First-principles data

- AlCoNi (F-43m): DFT-PBE density of states within about 0.2 eV of the Fermi energy 1.565 states/eV per atom, mean Fermi velocity ⟨v$_{F}$⟩ 1.670 10⁵ m/s, spin polarization P close to the Fermi level -65.89 %, highest spin magnetic moment among all atomic sites 0.738 μB
- YbBi2O4Cl (P4/mmm): DFT-PBE density of states within about 0.2 eV of the Fermi energy 0.593 states/eV per atom
- ZrHfN$_{2}$ (P4/mmm): DFT-PBEsol density of states within about 0.2 eV of the Fermi energy 0.307 states/eV per atom, mean Fermi velocity ⟨v$_{F}$⟩ 10.13 10⁵ m/s
- Ba (Im-3m): WC density of states within about 0.2 eV of the Fermi energy 1.220 states/eV per atom, Hill shear modulus 6.45 GPa, Young's modulus (Voigt–Reuss–Hill average) 15.75 GPa, C$_{11}$ 13.02 GPa, C$_{12}$ 7.59 GPa, C$_{44}$ 11.36 GPa; vs experiment: shear modulus = 4.86 GPa (bcc, 298 K, annealed), Young's modulus = 12.65 GPa (polycrystal, 298 K), C11 = 12.6 GPa (single crystal), C12 = 8 GPa (single crystal), C44 = 9.5 GPa (300 K, inelastic neutron scattering)
- NiRu (P4/mmm), +3% strain along the [100] axis, no transverse cell relaxation: DFT (LDA) density of states within about 0.2 eV of the Fermi energy 1.381 states/eV per atom, mean Fermi velocity ⟨v$_{F}$⟩ 3.735 10⁵ m/s, strain energy per atom 13.93 meV atom⁻¹, uniaxial normal stress (compression negative) 12.38 GPa
- WTaN$_{2}$ (P3m1), under biaxial strain of -0.8% in the (0001) plane: DFT-PBE density of states within about 0.2 eV of the Fermi energy 0.623 states/eV per atom, strain energy per atom 1.620 meV atom⁻¹, average of the two in-plane principal stresses (tension taken as positive) -2.384 GPa
- Hf3VC2N2 (P3m1), on the lattice of Nb3VC2N2: DFT-PBEsol density of states within about 0.2 eV of the Fermi energy 0.692 states/eV per atom
- Ti$_{2}$NCl (P-6m2): DFT-PBE density of states within about 0.2 eV of the Fermi energy 0.503 states/eV per atom, mean Fermi velocity ⟨v$_{F}$⟩ 2.694 10⁵ m/s
- PtCoNi2Si2 (P3m1): DFT (LDA) density of states within about 0.2 eV of the Fermi energy 0.505 states/eV per atom
- Bi$_{2}$Au$_{3}$K$_{3}$ (P-6m2): PBE+rVV10L density of states within about 0.2 eV of the Fermi energy 0.335 states/eV per atom
- FeMnGe (P6$_{3}$/mmc): DFT (LDA) density of states within about 0.2 eV of the Fermi energy 0.789 states/eV per atom, spin polarization P close to the Fermi level 3.64 %, highest spin magnetic moment among all atomic sites 2.012 μB
- W$_{2}$NbTa (P2/m), +3% strain along the [010] axis, no transverse cell relaxation: DFT-PBE density of states within about 0.2 eV of the Fermi energy 0.742 states/eV per atom, strain energy per atom 13.89 meV atom⁻¹, uniaxial normal stress (compression negative) 8.881 GPa
- FeOsLi$_{2}$N$_{6}$ (R-3), pressure: 4 GPa: optB86b-vdW density of states within about 0.2 eV of the Fermi energy 0.628 states/eV per atom, spin polarization P close to the Fermi level 21.35 %, highest spin magnetic moment among all atomic sites 0.733 μB
- TaZrC$_{2}$ (R-3m): DFT (r2SCAN) density of states within about 0.2 eV of the Fermi energy 0.270 states/eV per atom, mean Fermi velocity ⟨v$_{F}$⟩ 7.696 10⁵ m/s
- Sn$_{4}$Pt (Ccce), (001)-plane biaxial strain: +1.5%, cell clamped out of plane: DFT-PBEsol density of states within about 0.2 eV of the Fermi energy 0.382 states/eV per atom, strain energy per atom 4.851 meV atom⁻¹, average of the two in-plane principal stresses (tension taken as positive) 2.025 GPa
- NiHgO4 (Amm2): DFT (LDA) density of states within about 0.2 eV of the Fermi energy 0.500 states/eV per atom, highest spin magnetic moment among all atomic sites 0.000 μB
- Mn2CoNiSb2 (R3m), +1.6% biaxial strain in the (11-20) plane, other dimensions held: DFT-PBE (remark: doubtful: the average over energy may be far from the value at the Fermi level itself, and can even change the other way) density of states within about 0.2 eV of the Fermi energy 0.445 states/eV per atom, spin polarization P close to the Fermi level 72.04 %
- Ta2NbC3 (Immm): LAK density of states within about 0.2 eV of the Fermi energy 0.298 states/eV per atom
- VTi$_{2}$Zr$_{2}$N$_{5}$ (R-3m), under biaxial strain of -1.6% in the (0001) plane: r²SCAN+rVV10 density of states within about 0.2 eV of the Fermi energy 0.416 states/eV per atom
- PdNi (R-3m): DFT (r2SCAN) density of states within about 0.2 eV of the Fermi energy 0.569 states/eV per atom, mean Fermi velocity ⟨v$_{F}$⟩ 4.981 10⁵ m/s, spin polarization P close to the Fermi level -49.52 %, highest spin magnetic moment among all atomic sites 0.995 μB
- SnGeO$_{2}$S$_{2}$ (Cmmm), pressure: 16 GPa: DFT (LDA) (remark: doubtful) density of states within about 0.2 eV of the Fermi energy 0.091 states/eV per atom
- TiHfSe$_{4}$ (C2/m), under biaxial strain of -1.5% in the (001) plane: PBE+D3(BJ) density of states within about 0.2 eV of the Fermi energy 0.214 states/eV per atom, strain energy per atom 2.712 meV atom⁻¹, average of the two in-plane principal stresses (tension taken as positive) -1.241 GPa
- Pt3Se4S2 (R3), +2% biaxial strain in the (0001) plane, other dimensions held: DFT-PBE (remark: doubtful) density of states within about 0.2 eV of the Fermi energy 0.176 states/eV per atom
- MnCoPtPd (Pmmm): DFT-PBE density of states within about 0.2 eV of the Fermi energy 1.123 states/eV per atom, mean Fermi velocity ⟨v$_{F}$⟩ 2.901 10⁵ m/s, spin polarization P close to the Fermi level -32.51 %, highest spin magnetic moment among all atomic sites 3.470 μB